Computed values

Rb2NaCoF6 (Immm, #71); hybrid DFT (HSE06); calculated lowest direct bandgap: 4.09 eV
MgCoO(PO4) (P-1, #2); hybrid DFT (HSE06); calculated lowest direct bandgap: 3.02 eV
AgMnZrS4 (Imma); hybrid DFT (HSE06); calculated lowest direct bandgap: 0.93 eV
Tl2AgAsSe4 (P1); r2SCAN+rVV10; calculated lowest direct bandgap: 1.43 eV; calculated band gap with SOC: 1.21 eV
Sr7Zr(BO3)6 (R-3, #148); GW (G₀W₀@r2SCAN); calculated lowest direct bandgap: 7.16 eV; Z_VBM: 0.79; Z(CBM): 0.83; calculated band gap with SOC: 7.15 eV; calculated Eg^dir (with SOC): 7.16 eV
KLiBeS2 (I-4m2); DFT (r2SCAN); calculated lowest direct bandgap: 3.73 eV
LiBiSnTe3 (P3m1, #156); hybrid DFT (HSE06); calculated lowest direct bandgap: 0.81 eV; calculated band gap with SOC: 0.08 eV; calculated Eg^dir (with SOC): 0.19 eV
La3SiO2N3 (Fmm2); hybrid DFT (HSE06); calculated lowest direct bandgap: 2.51 eV; calculated band gap with SOC: 2.45 eV
CsLiInBr3 (P21/m, #11); hybrid DFT (HSE06); calculated lowest direct bandgap: 3.70 eV; calculated band gap with SOC: 3.64 eV
CmSbBr6 (C2, #5); hybrid DFT (HSE06); calculated lowest direct bandgap: 3.82 eV; calculated band gap with SOC: 3.49 eV
LaSCl (P4/nmm, #129); hybrid DFT (HSE06); calculated lowest direct bandgap: 3.99 eV; calculated band gap with SOC: 3.74 eV
Cs4CuAuP2 (C2/m); hybrid DFT (HSE06); calculated lowest direct bandgap: 1.54 eV; calculated band gap with SOC: 1.39 eV; calculated Eg^dir (with SOC): 1.50 eV
MnAl2Br2Cl6 (C2/m); hybrid DFT (HSE06); calculated lowest direct bandgap: 5.35 eV
Fe3TeO8 (P2, #3); hybrid DFT (HSE06); calculated lowest direct bandgap: 1.24 eV; calculated band gap with SOC: 1.17 eV
Pt(NH3)4Cl2 (I4/mmm, #139); hybrid DFT (HSE06); calculated lowest direct bandgap: 4.26 eV; calculated band gap with SOC: 4.08 eV; calculated Eg^dir (with SOC): 4.08 eV
Tl2Rh2SnO6 (C2/m, #12); hybrid DFT (HSE06); calculated lowest direct bandgap: 2.09 eV; calculated band gap with SOC: 1.81 eV; calculated Eg^dir (with SOC): 1.97 eV
Sr2CuO2Cl2 (I4/mmm, #139); r2SCAN+U; calculated lowest direct bandgap: 1.94 eV
KNiRuCl6 (P312); hybrid DFT (HSE06); calculated lowest direct bandgap: 2.11 eV
C12H9ClN2O (P-1, #2); hybrid DFT (HSE06); calculated lowest direct bandgap: 3.59 eV; calculated band gap with SOC: 3.55 eV
Ba3TiSn2O9 (P-3m1, #164); GW (G₀W₀@r2SCAN); calculated lowest direct bandgap: 4.89 eV; Z_VBM: 0.75; Z(CBM): 0.79; calculated band gap with SOC: 4.68 eV; calculated Eg^dir (with SOC): 4.90 eV
SrLaMgTaO6 (Pc, #7); hybrid DFT (HSE06); calculated lowest direct bandgap: 5.83 eV; calculated band gap with SOC: 5.77 eV; calculated Eg^dir (with SOC): 5.77 eV
Mn2GaCrO6 (P1, #1); hybrid DFT (HSE06); calculated lowest direct bandgap: 2.59 eV
Fr5PuO6 (C2/m, #12); hybrid DFT (HSE06); calculated lowest direct bandgap: 3.38 eV
KRhTeO6 (P312, #149); hybrid DFT (HSE06); calculated lowest direct bandgap: 1.75 eV
NaGaUCl6 (P-31c, #163); hybrid DFT (HSE06); calculated lowest direct bandgap: 3.01 eV
SbXe2F9 (Cc, #9); r2SCAN+rVV10; calculated lowest direct bandgap: 2.70 eV; calculated band gap with SOC: 2.52 eV
Ca2PtO4 (Pbca); hybrid DFT (HSE06); calculated lowest direct bandgap: 2.41 eV; calculated band gap with SOC: 2.31 eV; calculated Eg^dir (with SOC): 2.31 eV
K2Dy2NpSe6 (C2/m); hybrid DFT (HSE06) (remark: 4f levels left out); calculated lowest direct bandgap: 2.56 eV
TlCdNpCl6 (P-31c, #163); hybrid DFT (HSE06); calculated lowest direct bandgap: 3.36 eV
Ge3Te2Se (C2/m, #12); hybrid DFT (HSE06); calculated lowest direct bandgap: 0.47 eV; calculated band gap with SOC: 0.32 eV; calculated Eg^dir (with SOC): 0.32 eV
ZrSeS (P21/m, #11); hybrid DFT (HSE06); calculated lowest direct bandgap: 1.50 eV; calculated band gap with SOC: 1.21 eV [expt.: ZrSeS (alloy, P-3m1): band gap 1.32 eV (optical absorption)]
MnAm2SbO7 (Imma, #74); hybrid DFT (HSE06); calculated lowest direct bandgap: 0.69 eV